How well do first-principles methods describe CaSO4 (Cmcm)?

Cohesive energy
- calculated, PBE: 5.07 eV/atom
- calculated, r2SCAN: 5.09 eV/atom
- experiment: 2887.8 kJ/mol, or 4.9883 eV per atom (298 K, enthalpy of atomisation at 298.15 K)

Highest zone-center phonon (calculated without LO-TO splitting)
- calculated, PBEsol: 1195 cm⁻¹
- calculated, r2SCAN: 1244 cm⁻¹
- experiment: 1160 cm⁻¹ (Raman)

Density
- calculated, r2SCAN: 2.73 g/cm³
- calculated, PBE: 2.59 g/cm³
- calculated, PBEsol: 2.727 g/cm³
- experiment: 2.93 g/cm³ (anhydrite, pigment, specific gravity)

Electronic dielectric constant
- calculated, r2SCAN: 2.45
- experiment: 2.5 (anhydrite, polycrystal, optical frequencies)

Volume
- calculated, PBEsol: 13.82 Å³/atom
- calculated, r2SCAN: 13.82 Å³/atom
- calculated, MACE-MPA-0 (machine-learned potential): 14.59 Å³/atom
- calculated, PBE: 13.27 Å³/atom
- calculated, PET-OMAD-S (machine-learned potential): 13.88 Å³/atom
- calculated, LDA: 13.03 Å³/atom
- experiment: 12.76 Å³/atom (diffraction)
- experiment: 12.73 Å³/atom (diffraction)
- experiment: 12.63 Å³/atom (diffraction)

Formation energy
- calculated, r2SCAN: -2.352 eV/atom
- calculated, PBE: -2.183 eV/atom
- experiment: -1434.5 kJ/mol, or -2.4779 eV/atom (formation enthalpy, anhydrite, 298 K)

Young's modulus
- calculated, PBEsol: 66.86 GPa
- calculated, r2SCAN: 67 GPa
- calculated, PBE: 76 GPa
- experiment: 87 GPa (anhydrite)
- experiment: 79 GPa (anhydrite)

Shear modulus
- calculated, PBEsol: 26.5 GPa
- calculated, r2SCAN: 27 GPa
- calculated, PBE: 30 GPa
- experiment: 29.3 GPa (295 K, Voigt-Reuss-Hill average of measured elastic constants)
- experiment: 29.1 GPa (anhydrite, isotropic polycrystalline average)
- experiment: 34 GPa (anhydrite)

Transverse speed of sound
- calculated, PBEsol: 3.117 km/s
- experiment: 3.13 km/s (anhydrite, isotropic polycrystal average)

Bulk modulus
- calculated, PBEsol: 46.73 GPa
- calculated, PBE: 59 GPa
- calculated, r2SCAN: 47 GPa
- experiment: 56.1 GPa (anhydrite)
- experiment: 54.38 GPa (anhydrite, 298 K)
- experiment: 54.9 GPa (anhydrite, single crystal, 298 K, adiabatic)
- experiment: 52.2 GPa (orthorhombic, single crystal, 298 K, Reuss value from single-crystal elastic constants)